DFT results

Formula, Space group, Case, Theory, Remark, Result, experiment
monoclinic Ti₈Nb₂CrSb₅, C2, "Bi replacing Sb (next to 2 Nb and 8 Ti), 1 in 10", r²SCAN, -, lattice parameter a 11.76 Å; cell length b 10.49 Å; lattice parameter c 5.319 Å; average distance from the impurity site to the 10 nearest atoms 2.957 Å; change in cell volume per atom 0.610 %, -
ScIn2Al2N5, Imm2, "Cd substituting for Al, 1 in 10", r²SCAN, -, lattice parameter a 3.356 Å; cell length b 17.09 Å; lattice parameter c 4.644 Å; average distance from the impurity site to the 4 nearest atoms 2.235 Å; change in cell volume per atom 1.936 %, -
hexagonal Cu₂Sn₃, P6₃/mmc, -, r²SCAN, -, lattice parameter a 4.343 Å; lattice parameter c 12.66 Å; mass per unit volume 7.762 g cm⁻³; average nearest-neighbor distance 2.649 Å; average nearest-neighbor distance around Cu (CN = 8) 2.731 Å, -
monoclinic Hf₂ZrSe₄Te₂, Cm, -, HSE06+D3, -, lattice parameter a 14.60 Å; cell length b 3.835 Å; lattice parameter c 9.321 Å; mass per unit volume 6.821 g cm⁻³; average nearest-neighbor distance 2.702 Å; β angle of the conventional unit cell 108.0 °, -
orthorhombic Ti₂NbGe₆, C222, -, r²SCAN, -, lattice parameter a 4.938 Å; cell length b 8.539 Å; lattice parameter c 6.784 Å; mass per unit volume 7.249 g cm⁻³; average nearest-neighbor distance 2.662 Å; shortest nearest-neighbor distance 2.648 Å, -
SrRh2As2, I4/mmm, "Sb substituting for As, 1 in 10", r²SCAN, -, lattice parameter a 4.067 Å; lattice parameter c 12.26 Å; average distance from the impurity site to the 4 nearest atoms 2.615 Å; change in cell volume per atom 1.708 %, -
MgNi2SbO6, R3, "Cu substituting for Ni (site 2 of 2), 1 in 8", r²SCAN, doubtful, lattice parameter a 5.068 Å; lattice parameter c 13.80 Å; average distance from the impurity site to the 6 nearest atoms 2.029 Å; change in cell volume per atom 0.245 %, -
Ta₄AlC₃ MAX phase, -, "Pb replacing Al, 25% Pb", r²SCAN, -, lattice parameter a 3.139 Å; lattice parameter c 24.35 Å; average distance from the impurity site to the 12 nearest atoms 3.120 Å; change in cell volume per atom 1.657 %, -
stannite-type Cu₂ZnGeS₄, -, "Pb replacing Cu, 1 in 8", r²SCAN, -, lattice parameter a 5.367 Å; lattice parameter c 10.90 Å; average distance from the impurity site to the 4 nearest atoms 2.734 Å; change in cell volume per atom 6.008 %, -
Pd4Ag3Cu, C2/m, -, r²SCAN, -, lattice parameter a 5.565 Å; cell length b 5.564 Å; lattice parameter c 8.397 Å, -
Fe11Si5, Pm-3m, "Ir substituting for Si (site 3 of 3), 1 in 10", PBEsol, -, lattice parameter a 5.531 Å; average distance from the impurity site to the 8 nearest atoms 2.467 Å; change in cell volume per atom 1.585 %, -
trigonal CdZn₃Se₂Te₂, P3m1, "Sb replacing Te (next to 3 Cd and 1 Zn), 25% Sb", r²SCAN, -, lattice parameter a 4.175 Å; lattice parameter c 14.23 Å; average distance from the impurity site to the 4 nearest atoms 2.764 Å; change in cell volume per atom -1.004 %, -
hexagonal InGaS₃, P6₁, "Cd replacing In, 1 in 6", r²SCAN, -, lattice parameter a 6.786 Å; lattice parameter c 18.03 Å; average distance from the impurity site to the 5 nearest atoms 2.621 Å; change in cell volume per atom 0.122 %, -
orthorhombic Ni₅CuGe₂, Pbam, "Bi replacing Ge, 1 in 8", r²SCAN, -, lattice parameter a 5.049 Å; cell length b 10.12 Å; lattice parameter c 3.615 Å; average distance from the impurity site to the 12 nearest atoms 2.633 Å; change in cell volume per atom 3.025 %, -
tetragonal La₂Rh₄AgSb₃, P-4m2, -, r²SCAN, -, lattice parameter a 4.392 Å; lattice parameter c 11.02 Å, -
B2 RhAl, -, "Y replacing Rh, 1 in 16", r²SCAN, -, lattice parameter a 3.018 Å; average distance from the impurity site to the 8 nearest atoms 2.798 Å; change in cell volume per atom 4.144 %, -
tetragonal Ir₄PtAl₅, P4/mmm, -, r²SCAN, -, lattice parameter a 2.937 Å; lattice parameter c 15.83 Å; mass per unit volume 13.37 g cm⁻³; average nearest-neighbor distance 2.599 Å; shortest nearest-neighbor distance 2.580 Å, -
hexagonal LaNi₆Ge₄, P-6m2, "Zn replacing Ge (9-fold site), 1 in 12", r²SCAN, -, lattice parameter a 6.791 Å; lattice parameter c 3.851 Å; average distance from the impurity site to the 9 nearest atoms 2.451 Å; change in cell volume per atom -0.005 %, -
tetragonal ZrCu₂Si₂, I4/mmm, -, r²SCAN, -, lattice parameter a 3.747 Å; lattice parameter c 10.15 Å; mass per unit volume 6.397 g cm⁻³; average nearest-neighbor distance 2.424 Å; shortest nearest-neighbor distance 2.282 Å, -
cubic Cu₆MoO₈, Pm-3, -, r²SCAN, -, lattice parameter a 5.432 Å, -
triclinic In₆GaP₄As₃, P1, "Ge replacing P (site 1 of 4), 1 in 8", r²SCAN, -, lattice parameter a 4.176 Å; cell length b 5.959 Å; lattice parameter c 15.21 Å; average distance from the impurity site to the 4 nearest atoms 2.565 Å; change in cell volume per atom 0.884 %, -
monoclinic Ge₇Si₃C₆, Cm, "P replacing C (site 1 of 6), 8.33% P", r²SCAN, -, lattice parameter a 15.35 Å; cell length b 3.381 Å; lattice parameter c 11.11 Å; average distance from the impurity site to the 4 nearest atoms 2.383 Å; change in cell volume per atom 4.104 %, -
tetragonal LaMnGe, P4/nmm, -, r²SCAN, -, lattice parameter a 4.368 Å; lattice parameter c 7.251 Å, a = 4.254 Å
Zr6GaBi, Pm-3, "Sc substituting for Zr, 1 in 24", r²SCAN, -, lattice parameter a 5.601 Å; average distance from the impurity site to the 14 nearest atoms 3.268 Å; change in cell volume per atom 0.072 %, -